Calculated properties

At the mTASK level, spinel Fe2GeO4 (after r2SCAN+U structural relaxation) shows a theoretical smallest direct gap of 1.12 eV. Experiment gives Fe2GeO4 (Fd-3m) an optical gap of 2.3 eV (spinel, single crystal, approximate, optical absorption edge). According to rev-vdW-DF2, BiCdO2Cl (P21/m) has a theoretical smallest direct gap of 3.08 eV. According to r2SCAN0, AgNbO3 (Pbcm) (on the r2SCAN structure) has a theoretical smallest direct gap of 4.23 eV. As measured, it has a band gap of 2.8 eV (polycrystal, UV-vis absorption). At the r2SCANh level, Ga4SnSe7 (Pc) (geometry optimized at the r²SCAN+rVV10 level) shows a theoretical smallest direct gap of 2.79 eV. In experiments on Ga4SnSe7 (Pc), the band gap is 2.55 eV (monoclinic, single crystal).